DFT results

1. orthorhombic NO2TaF6 (Cmmm, #65): r²SCAN+rVV10 mean atomic volume 13 Å³/atom
2. orthorhombic ordered Rb0.5Li0.5DyO2 (Cmcm, #63): r²SCAN mean atomic volume 15 Å³/atom
3. monoclinic HfSc2P3 (C2/m, #12): r²SCAN mean atomic volume 18 Å³/atom
4. Ba5Sr5Ca2 (C2/m): r²SCAN mean atomic volume 58 Å³/atom
5. RbGeBr3 (R3m): r²SCAN+rVV10 mean atomic volume 34 Å³/atom; vs experimental value: RbGeBr3 (Pna21): volume = 34.80 Å³/atom (diffraction)
6. cubic WVTa2 (Fm-3m, #225): r²SCAN mean atomic volume 17 Å³/atom
7. tetragonal RuSmSi (P4/nmm, #129): r²SCAN mean atomic volume 20 Å³/atom; vs experimental value: volume = 19.50 Å³/atom (diffraction)
8. SrCo3Ge2 (P63/mmc): r²SCAN mean atomic volume 17 Å³/atom